DFT results

| compound | symmetry | case | method | atomic volume [A^3/atom] | measured |
|---|---|---|---|---|---|
| AlSbO3 | R-3 | - | rev-vdW-DF2 | 14.3 | - |
| Ti15Ga5Sn4 | Cmcm | - | r2SCAN | 17.6 | - |
| Li2SnI4 | R-3m | - | r2SCAN+rVV10 | 35.9 | - |
| TaRe7Te8Se8Cl32 | P1 | - | HSE06+D3 | 26.8 | - |
| Si4N5 | C2/m | - | PBEsol | 11.5 | - |
| Ta2WC3 | R-3m | - | r2SCAN | 11.1 | - |
| NiCoTe2 | P-3m1 | - | r2SCAN | 18.6 | - |
| rock-salt YTe | Fm-3m | - | r2SCAN+rVV10 | 28.9 | volume = 28.30 Å³/atom (diffraction) |
| Rb2Ag2PdTe3 | P21/m | - | r2SCAN+rVV10 | 29.5 | - |
| Al2GeS2 | P-3m1 | - | r2SCAN+D4 | 22.1 | - |
| W2Re5CN2 | P-6m2 | - | r2SCAN | 12.0 | - |
| ordered Ga1.5Al5.5O9 | R32 | no spin | r2SCAN+rVV10 | 11.6 | - |